Calculations on FeHf14ZrO32 [P1] with r2SCAN0 (remark: the magnetic order is undecided) yield a net moment of 0.1 μB per atom.

With r2SCAN+rVV10, we obtain for NbNi2Se3 [P2_1/m] an energy of formation of -0.6 eV per atom.

With DFT (r2SCAN), we obtain for TlHf5N4 [R-3m] a bulk modulus of 206 GPa.

Calculations on Pd4InSb(011) [Pnma] with DFT (r2SCAN) yield a work function of 4.5 eV.

Calculations on orthorhombic MnCoSi [Pnma] with DFT (r2SCAN) yield an energy of formation of -0.5 eV per atom.

Calculations on Bi on Si's site in X2-Y2SiO5 [C2/c] with the study of a defect (r2SCAN, against HSE06's band edges, with one trapped carrier's self-interaction removed) yield a defect's formation energy in mid-gap, under the growth that favours it of 2.69 eV.

Calculations on the (100) surface of ZrTe4 [I41/a] with DFT (r2SCAN) yield a surface energy of 0.2 J/m².

With DFT (r2SCAN), we obtain for interstitial Na in Sc2(CN2)3 [R-3c] a volume that one added Na atom takes up of -0.3 Å³ and a change of the cell's net moment with one Na atom added of 0.99 μB.

With DFT (r2SCAN), we obtain for Mo15S19(10-10) [P6_3/m] a surface energy of 0.4 J/m².

Calculations on chalcopyrite magnesium silicon phosphide with an optimally tuned hybrid (PBE-based) yield a calculated excess of the least direct gap over the band gap, by the optimally tuned hybrid of 0.00 eV, a tuned share of exact exchange at short range of 25.3 % and a spread of the Wannier function that it's tuned on of 2.96 Å².

With r2SCAN+rVV10, we obtain for B2 RuGa(221) a surface energy of 2.5 J/m².

Calculations on rhombohedral tungsten disulphide with r2SCAN+D4 yield a volume of 18 Å³ per atom. Measurements on it find a volume of 17.74 Å³/atom (diffraction).

Calculations on yttrium chromite(100) [Pnma] with r2SCAN+U yield a surface energy of 1.8 J/m².

Calculations on ScSn7O16 [Immm] with r2SCANh yield a volume of 12 Å³ per atom.

With PBE0, we obtain for HfSnO4 [P2/c] a volume of 12 Å³ per atom.

Calculations on Cs10AsPS8Cl4(101) [Imm2] with DFT (r2SCAN) yield a surface energy of 0.1 J/m².

With r2SCAN+rVV10, we obtain for the (101) surface of RhIr4 [I4/m] a surface energy of 3.6 J/m².

Calculations on neutral V_N in Nb3SiN [Cmcm] (N-rich) with DFT (r2SCAN) yield a defect formation energy of 2.4 eV.

Calculations on RbAg3Sb2 [C2/m] with DFT (r2SCAN) yield a net moment of 0.0 μB per atom.

Calculations on bismuth titanium niobate [P2_1] with DFT (r2SCAN) yield a shear modulus of 54 GPa and a Young's modulus of 130 GPa.

With the study of doping limits (r2SCAN+rVV10, against HSE06's band edges), we obtain for Cu2BeSiTe4 [I-42m] a n-type doping limit below the conduction-band bottom of 0.71 eV and a p-type doping limit above the valence-band top of -0.24 eV.

With DFT (r2SCAN), we obtain for BaPt2Pb2 [P21/m] a volume of 26 Å³ per atom.

With DFT (r2SCAN), we obtain for zinc-blende InAs [F-43m] a density of 5.53 g/cm³, an energy above competing phases of -309 meV/atom and a cohesive energy of 3.02 eV/atom. In the lab, InAs (F-43m) shows a density of 5.667 g/cm³ (cubic, 300 K) and a cohesive energy of 549 kJ/mol (zinc blende).

Calculations on YMgAl(11-21) [P-62m] with DFT (r2SCAN) yield an adsorption energy of whole H2 in r2SCAN of -0.23 eV.